{"formula": "Al3B5N5P3", "sg": "Cm", "case": "neutral aluminum vacancy defect (site 3 of 3), 32-atom cell", "xc": "r²SCAN+D3(BJ)", "remark": "doubtful: the moment doesn't fit the electron count, so bands are partly filled on this k-mesh", "calculated max. energy gap near EF [eV]": 0.733, "calculated occupied-unoccupied gap [eV]": 0.000}
{"formula": "LiSbS2", "sg": "R-3", "case": "neutral sulfur vacancy defect (6-fold site), 48-atom cell", "xc": "r²SCAN+D4", "calculated max. energy gap near EF [eV]": 1.111, "calculated occupied-unoccupied gap [eV]": 1.111}
{"formula": "In4GaP4As", "sg": "I-4m2", "case": "Si substituting for P (next to 4 In), 1 in 12", "xc": "HSE06", "calculated max. energy gap near EF [eV]": 1.046, "calculated occupied-unoccupied gap [eV]": 0.000}
{"formula": "PbAt2", "sg": "C2/m", "case": "bromine replacing astatine, 1 in 24", "xc": "r²SCAN+rVV10", "calculated max. energy gap near EF [eV]": 1.885, "calculated occupied-unoccupied gap [eV]": 1.885}
{"formula": "YSc2InN4", "sg": "P2/m", "case": "neutral nitrogen vacancy defect (next to 2 In, 3 Sc and 1 Y), 32-atom cell", "xc": "HSEsol", "calculated max. energy gap near EF [eV]": 1.091, "calculated occupied-unoccupied gap [eV]": 0.000}
{"formula": "InGaAl2N4", "sg": "I-42m", "xc": "HSE06", "calculated max. energy gap near EF [eV]": 3.164, "calculated occupied-unoccupied gap [eV]": 3.164}
{"formula": "Ga6P3As2Sb", "sg": "Pm", "case": "neutral fluorine interstitial, 24-atom cell", "xc": "LDA", "calculated max. energy gap near EF [eV]": 0.396, "calculated occupied-unoccupied gap [eV]": 0.000}
{"formula": "W2SnS4Se2", "sg": "P1", "case": "arsenic replacing sulfur (site 4 of 4), 1 in 16", "xc": "HSE06", "calculated max. energy gap near EF [eV]": 0.465, "calculated occupied-unoccupied gap [eV]": 0.000}
{"formula": "Sn2TeSe6", "case": "neutral tellurium-on-tin antisite defect in a sheet, 27-atom cell", "xc": "HSE06", "remark": "doubtful", "calculated max. energy gap near EF [eV]": 1.107, "calculated occupied-unoccupied gap [eV]": 1.107}
{"formula": "In3Al2Sb5", "sg": "Cm", "case": "neutral indium-on-antimony antisite defect (site 3 of 3), 30-atom cell", "xc": "HSE06", "calculated max. energy gap near EF [eV]": 0.484, "calculated occupied-unoccupied gap [eV]": 0.000}
{"formula": "ScGa4Al3N8", "sg": "Cm", "case": "neutral aluminum vacancy defect (site 1 of 3), 32-atom cell", "xc": "M06-SX", "remark": "doubtful: the cell, or its vacuum, may be too small for this result", "calculated max. energy gap near EF [eV]": 2.513, "calculated occupied-unoccupied gap [eV]": 2.513, "M_tot per cell [μB]": 1, "maximum local spin moment [μB]": 0.394}
{"formula": "Sb6S4Te5", "case": "sheet", "xc": "HSE12", "calculated max. energy gap near EF [eV]": 1.242, "calculated occupied-unoccupied gap [eV]": 1.242}
{"formula": "wurtzite ZnSe", "sg": "P63mc", "case": "tantalum replacing zinc, 6.25% Ta", "experimental value": "undoped ZnSe (wurtzite, P63mc): band gap = 2.8 eV", "xc": "DD-r²SCANH", "calculated max. energy gap near EF [eV]": 1.358, "calculated occupied-unoccupied gap [eV]": 0.726, "M_tot per cell [μB]": 3, "maximum local spin moment [μB]": 1.602}
{"formula": "Cd5Zn3S7Se", "sg": "P3m1", "case": "neutral selenium-on-sulfur antisite defect (site 7 of 7), 48-atom cell", "xc": "vdW-DF3-opt2", "calculated max. energy gap near EF [eV]": 0.562, "calculated occupied-unoccupied gap [eV]": 0.562}
{"formula": "BaCaZnTe3", "sg": "Cmcm", "xc": "r²SCAN", "calculated max. energy gap near EF [eV]": 1.744, "calculated occupied-unoccupied gap [eV]": 1.744}
{"formula": "MgTiNb2O8", "sg": "C2", "case": "neutral niobium vacancy defect (4-fold site), 24-atom cell", "xc": "r²SCAN", "calculated max. energy gap near EF [eV]": 1.848, "calculated occupied-unoccupied gap [eV]": 0.000}
{"formula": "KAuH3", "sg": "I4/mmm", "case": "Ca substituting for K, 1 in 8", "xc": "HSE06", "calculated max. energy gap near EF [eV]": 1.634, "calculated occupied-unoccupied gap [eV]": 0.000}
{"formula": "chalcopyrite MgSiAs2", "sg": "I-42d", "experimental value": "optical gap = 1.83 eV (at an unstated temperature)", "xc": "DD-RSH-CAM", "calculated max. energy gap near EF [eV]": 1.879, "calculated occupied-unoccupied gap [eV]": 1.879}
{"formula": "SrSnF6", "sg": "Fm-3m", "case": "indium replacing tin, 1 in 4", "xc": "HSE06", "calculated max. energy gap near EF [eV]": 7.263, "calculated occupied-unoccupied gap [eV]": 0.000, "M_tot per cell [μB]": 1, "maximum local spin moment [μB]": 0.163}
{"formula": "Sr2Bi2O2Se3", "sg": "C2/m", "case": "sulfur replacing selenium (10-fold site), 1 in 9", "xc": "DSH", "calculated max. energy gap near EF [eV]": 1.911, "calculated occupied-unoccupied gap [eV]": 1.911}
{"formula": "Rb4CaBr6", "sg": "R-3c", "case": "neutral calcium vacancy defect, 44-atom cell", "xc": "HSE06", "remark": "doubtful: the run may have ended in a false, metastable or unconverged electronic or spin state", "calculated max. energy gap near EF [eV]": 3.723, "calculated occupied-unoccupied gap [eV]": 1.301, "maximum local spin moment [μB]": 0.271}
{"formula": "Ag2CdGeS4", "sg": "Pmn21", "case": "Mo substituting for Ag, 1 in 8", "experimental value": "undoped Ag2CdGeS4 (orthorhombic): band gap = 2.32 eV", "xc": "GW (G0W0 from HSE06)", "calculated max. energy gap near EF [eV]": 1.076, "calculated occupied-unoccupied gap [eV]": 1.076}
{"formula": "Hf2TiN2O3", "sg": "Amm2", "xc": "HSE06", "calculated max. energy gap near EF [eV]": 3.264, "calculated occupied-unoccupied gap [eV]": 3.264}
{"formula": "Ba2V3O9", "sg": "P21", "case": "Bi substituting for V (site 3 of 3), 1 in 6", "xc": "r²SCAN0", "calculated max. energy gap near EF [eV]": 3.263, "calculated occupied-unoccupied gap [eV]": 3.263, "M_tot per cell [μB]": 0.000, "maximum local spin moment [μB]": 0.000}